Simulation summary

MgInCl3 (Pm-3m) was studied in DSH, where its calculated smallest direct gap equals 5.221 eV.

Within rVV10, Ga2SeTe2 (R-3m) (remark: without LO-TO splitting) is found to have a highest zone-center phonon of 160 cm-1.

Ga2AlAs3 (F222) was studied in DFT-PBEsol, where its volume equals 18.2 Å³/atom.

lithium oxide (P42/mnm) (biaxial ε_∥ = +3%, (001) plane) was studied in PET-OMAD-S (machine-learned potential), where its mean lattice thermal conductivity at 300 K equals 16.62 W/(m K), its lattice thermal conductivity across the c axis at 300 K equals 12.07 W/(m K), its lattice thermal conductivity along the c axis at 300 K equals 25.73 W/(m K) and its mean lattice thermal conductivity at 300 K with a single isotope of each element equals 17.15 W/(m K).

3R-niobium diselenide (biaxial ε_∥ = +0.5%, (0001) plane) was studied in rVV10, where its volume equals 23.0 Å³/atom. In experiments on unstrained NbSe2 (R3m), the volume is 21.62 Å³/atom (diffraction).

Cs2Sn2PSb (P3m1) was studied in DFT-HSE06, where its lowest optical phonon at the zone centre (negative if imaginary) equals 33.16 cm⁻¹.

Within DFT-PBEsol, Ba3SrMg2As4 (Cm) is found to have a volume of 30.6 Å³/atom.

Within r²SCAN+rVV10, Ca3GaO (Pm-3m) is found to have a volume of 21.7 Å³/atom.

LiTiNO (P-6m2) was studied in PET-MAD-S 1.6 (machine-learned potential), where its lowest optical phonon at the zone centre (negative if imaginary) equals -103.5 cm⁻¹.

Mg3SnTe4 (I-42m) was studied in DFT-r2SCAN (remark: without LO-TO splitting), where its highest zone-center phonon equals 254 cm-1.

Within BEEF-vdW, niobium monoxide (Pm-3m) is found to have a density of states within about 0.2 eV of the Fermi level of 0.394 states/eV per atom.

Within SevenNet-l3i5 (machine-learned potential), Na2SnTeO6 (R3) is found to have a shear modulus (Hill average) of 30.37 GPa, a Young's modulus (Hill average) of 79.16 GPa, an elastic constant C11 of 180.3 GPa, an elastic constant C12 of 84.62 GPa, an elastic constant C13 of 21.91 GPa and an elastic constant C33 of 73.75 GPa.

V4Rh4ZnIn3 (I4mm) was studied in DFT-PBEsol (remark: doubtful: the cell and its end members may not have kept one structure), where its energy of mixing from VRhZn and VRhIn in the P4/nmm structure equals 15.33 meV/atom.

Be3ZnO4 (I-42m) was studied in DFT-HSE06, where its calculated band gap equals 6.24 eV.

Within DFT (LDA), LaPtIn3 (I4mm) is found to have a density of states within about 0.2 eV of the Fermi level of 0.513 states/eV per atom.

Within DFT-HSE06, L21 ZrPd2Sn (remark: without LO-TO splitting) is found to have a highest zone-center phonon of 165 cm-1.

Within DD-PBE0, CaO (P63/mmc) is found to have a calculated smallest direct gap of 6.154 eV. When CaO (NaCl structure, Fm-3m) is measured, the smallest direct gap is 6.88 eV (2 K, at X).

Within PET-OMAD-S+D3(BJ) (machine-learned potential), LiYSSe (R3m) is found to have a shear modulus (Hill average) of 34.25 GPa, a Young's modulus (Hill average) of 84.61 GPa, an elastic constant C11 of 113.4 GPa, an elastic constant C12 of 29.68 GPa, an elastic constant C13 of 29.38 GPa and an elastic constant C33 of 81.28 GPa.

Within PBEsol+D3, Zn6S5Se (P31m) (remark: doubtful: it includes the strain energy of another functional's geometry) is found to have a formation energy of -0.84 eV/atom.

MgScCo3Ni (R3m) was studied in DFT (LDA) (remark: doubtful: it includes the strain energy of another functional's geometry), where its formation energy equals -0.26 eV/atom.

CaMgTe2 (Cmcm) was studied in DFT-PBEsol, where its formation energy equals -1.16 eV/atom.

Within DFT-HSE06, Zr3NbN4 (Pm-3m) (using the Ti3NbN4 cell parameters) is found to have a calculated band gap of 0.00 eV.

Within vdW-DF-cx, dhcp palladium (uniaxially strained by -1.6% along [11-20]) is found to have a volume of 14.6 Å³/atom. In the lab, unstrained Pd (Fm-3m) shows a volume of 14.75 Å³/atom (diffraction).

FrRbTiCl6 (F-43m) (using the FrCsTiCl6 cell parameters) was studied in DFT-PBEsol, where its lowest optical phonon at the zone centre (negative if imaginary) equals 34.89 cm⁻¹, its mean electronic relative permittivity equals 3.209, its long-wavelength refractive index (mean over directions) equals 1.791 and its birefringence (extraordinary less ordinary index) equals 0.000.